First-principles data

When GeSeS (Cc) is calculated with r2SCAN, the magnetic moment per atom is 0.00 Bohr magnetons per atom. When the (0001) face of Pt₂NaS₃ (P3̄m1) is calculated with r²SCAN+rVV10, the VBM depth below vacuum is 4.27 eV. We ran HSE06+D3 on Be₂Li₄P₂Se (P3̄m1) and found that its calculated band-gap energy is 1.92 eV. We ran r2SCAN on Al₇Zr₁₁ (P3̄1m) (spin-orbit: if heavy) and found that its r2SCAN logarithmically averaged phonon energy ħω_log, with the spin-orbit coupling correction if any is 15.2 meV, its clean-limit London penetration depth (r2SCAN, with any spin-orbit correction) is 92 nm, its clean-limit coherence length (r2SCAN, with any SOC correction) is 71 nm, its spread of the SC gap Δ(k) over the FS (r2SCAN, incl. any SOC correction) is 34 % and its r2SCAN λ⟨ω²⟩ with spin-orbit correction where applied is 207 meV². When Zn₂SiO₄-III (Pnma) is calculated with r2SCAN, the formation energy is -2.25 eV per atom. As measured, Zn2SiO4 (willemite, R-3) has a formation enthalpy of -1584 kJ/mol (298 K). We ran Boltzmann equation in r²SCAN on MnGe₇O₁₆ (Immm) (temperature: 300) (remark: without scattering by spins) and found that its lattice thermal conductivity (κxx + κyy + κzz)/3 at 300 K in r2SCAN is 37.9 W/mK, its lattice contribution to the thermal conductivity along the least conducting axis at 300 K, calculated by solving the BTE with the r²SCAN functional is 33.78 W/mK and its ratio of maximum to minimum directional lattice thermal conductivity at 300 K from the Boltzmann transport equation with the r2SCAN functional is 1.32. We ran HSE06+D3 on TeS2 (R-3m) and found that its calculated band-gap energy is 0.73 eV. When RuCuSe₄ (P2₁/c) is calculated with r2SCAN, the formation energy ΔEcp relative to the most competing phases is 10 meV/atom and the density of states at the Fermi energy is 0.48 per eV per atom. When TiMgLiF₆ (P312) is calculated with HSE06, the dS/dΩ of the strongest Raman line with ω > 50 cm⁻¹ (HSE06) is 4.6 10⁻⁹ per cm and steradian, the total Raman scattering efficiency above 50 cm⁻¹ (HSE06, LO modes excluded) is 18.4 10⁻⁹ per cm and steradian, the strongest-peak-to-total Raman area ratio A_peak/A_total (HSE06) is 25 % and the maximum phonon frequency ω_max at Γ (HSE06, no NAC) is 541 1/cm. When chalcopyrite Ga₀.₅Al₀.₅As is calculated with r²SCAN+rVV10, the bulk modulus K is 76 GPa. We ran HSE06 on Nb₂BaO₆ (Pbam) and found that its volume per atom is 13.8 Å³ per atom. In the lab, Nb2BaO6 (P21/c) shows a volume of 13.86 Å³/atom (diffraction). When Ir₂SrGe₂ (I4/mmm) is calculated with r²SCAN+rVV10, the calculated band-gap energy is 0.00 eV.